First-principles data

In the lab, Al2FeMn (alloy, Pm-3m) shows a saturation moment per atom of 0.4725 μB (5 K, vibrating sample magnetometry). Within HISS, Al<sub>2</sub>FeMn (I-4m2) is found to have a net magnetic moment μ of 1.47 μB per atom.
Within GGA-PBEsol, the (11-20) facet of Co<sub>2</sub>NiPd (P-6m2) (t<sub>film</sub> = 7.7 Å) is found to have a net magnetic moment μ of 1.17 μB per atom.
LaFe2Si (R-3m) was studied in r²SCAN+rVV10, where its net magnetic moment μ equals 0.87 μB per atom.
The (11-20) facet of NiPt<sub>3</sub> (R-3m) (t<sub>film</sub> = 8.2 Å) was studied in r2SCAN meta-GGA, where its net magnetic moment μ equals 0.55 μB per atom.
The (100) facet of Co<sub>3</sub>Mn (I4/mmm) (t<sub>film</sub> = 6.9 Å) was studied in GGA-PBEsol, where its net magnetic moment μ equals 1.66 μB per atom.
The (010) facet of CrGa<sub>2</sub>Sb<sub>2</sub> (Ibam) (t<sub>film</sub> = 11.7 Å) was studied in GGA-PBEsol, where its net magnetic moment μ equals 0.39 μB per atom.
Within GGA-PBEsol, Cs2RuF2IBr3 (Fmm2) is found to have a net magnetic moment μ of 0.22 μB per atom.
Within HSE06 hybrid DFT, a (100)-oriented slab of FeNiPt<sub>2</sub> (approximately 9 Å thick) is found to have a net magnetic moment μ of 1.30 μB per atom.
The (100) facet of CoNi<sub>2</sub>Pt<sub>3</sub> (C2/m) (t<sub>film</sub> = 19.4 Å) was studied in PBEsol+SOC, where its net magnetic moment μ equals 0.70 μB per atom.
Zr2MoO6 (C2/m) was studied in GGA-PBEsol, where its net magnetic moment μ equals 0.22 μB per atom.
Within GGA-PBEsol, the (100) surface of Co2Zn2Ga (P4/mbm) (5.9 Å film) is found to have a net magnetic moment μ of 0.34 μB per atom.
TmMn2Ge2 (I4/mmm) was studied in PBEsol+SOC, where its net magnetic moment μ equals 1.04 μB per atom.
Within r²SCAN+rVV10, the (110) facet of Ge<sub>4</sub>VW (P4/mmm) (t<sub>film</sub> = 9.3 Å) is found to have a net magnetic moment μ of 0.28 μB per atom.
The (100) surface of U2Co2Al (P4/mbm) (14.0 Å film) was studied in GGA-PBEsol, where its net magnetic moment μ equals 0.26 μB per atom.
The (110) facet of SnVW (I4/mmm) (t<sub>film</sub> = 4.5 Å) was studied in r2SCAN meta-GGA, where its net magnetic moment μ equals 0.63 μB per atom.
Within BEEF-vdW, the (11-20) facet of Co<sub>3</sub>IrNi (R3m) (t<sub>film</sub> = 6.4 Å) is found to have a net magnetic moment μ of 1.25 μB per atom.